Computed values

DFT-r2SCAN predicts that VNbC (I-4m2) has a formation energy of -0.4 eV per atom.

r2SCAN+SOC predicts that rhombohedral HfTiWC2 (R3m) (remark: doubtful: it includes the strain energy of another functional's geometry) has a formation energy of -0.7 eV per atom.

LAK gives hexagonal SrZn5 (P6/mmm) (remark: doubtful: it includes the strain energy of another functional's geometry) a formation energy of -0.2 eV per atom.

DFT-PBEsol predicts that BaSrCd4As4 (C2/m) has a formation energy of -0.6 eV per atom.

PET-OMAD-S (machine-learned potential) gives rhombohedral Al2NP (R-3m) a formation energy of -0.6 eV per atom.

TPSS gives cubic VFeSb a formation energy of -0.2 eV per atom.

DFT-PBEsol gives AuCu3-type ScIn3 (Pm-3m) a formation energy of -0.4 eV per atom.

DFT-PBE predicts that L12 ScAl3 has a formation energy of -0.5 eV per atom. Experimentally, ScAl3 (Pm-3m) has a formation enthalpy of -174 kJ/mol (L12 ordered cubic, 300 K).

LAK predicts that tetragonal Pb2SnS3 (I4/mmm) (remark: doubtful: it includes the strain energy of another functional's geometry) has a formation energy of -0.6 eV per atom.

DFT-PBEsol gives hexagonal TiZr2NbN4 (P-6m2) a formation energy of -1.7 eV per atom.

SevenNet-0 (machine-learned potential) predicts that tetragonal MgZn2O3 (I4/mmm) has a formation energy of -1.8 eV per atom.

DFT-r2SCAN gives hexagonal TiTaN2 (P-6m2) a formation energy of -1.6 eV per atom.

DFT-r2SCAN gives A15 V3Au (Pm-3n) a formation energy of -0.1 eV per atom.

DFT-PBEsol gives hexagonal LaAlO3 (P-6m2) a formation energy of -2.8 eV per atom. Experiment gives La2Al2O6 (R-3c) a formation enthalpy of -3588 kJ/mol (298 K).

DFT-PBEsol predicts that Cu3AlRh2O6 (C2/m) has a formation energy of -1.2 eV per atom.

PET-OMAD-S (machine-learned potential) gives trigonal CdBeSSe (P3m1) a formation energy of -0.6 eV per atom.

SevenNet-l3i5 (machine-learned potential) gives heazlewoodite (Ni3S2) a formation energy of -0.4 eV per atom. Measurements on Ni3S2 (R32) find a formation enthalpy of -48.5 kcal/mol (heazlewoodite).

optB88-vdW gives rhombohedral TaSiC2 (R3m) (remark: doubtful: it includes the strain energy of another functional's geometry) a formation energy of 0.0 eV per atom.

DFT-PBEsol predicts that Ti3InN (Pm-3m) has a formation energy of -1.0 eV per atom.

PET-OMAD-S (machine-learned potential) predicts that Ta2TiB6 (R-3m) has a formation energy of -0.9 eV per atom.

rVV10 predicts that ZrS (P4/nmm) has a formation energy of -1.5 eV per atom.

DFT-PBEsol gives tetragonal TiTaGe2 (P4mm) a formation energy of -0.4 eV per atom.

DFT-PBE gives rhombohedral VWCO (R3m) a formation energy of -0.7 eV per atom.

DFT-PBE predicts that rhombohedral ZrTaSi2 (R-3m) (remark: doubtful: it includes the strain energy of another functional's geometry) has a formation energy of -0.4 eV per atom.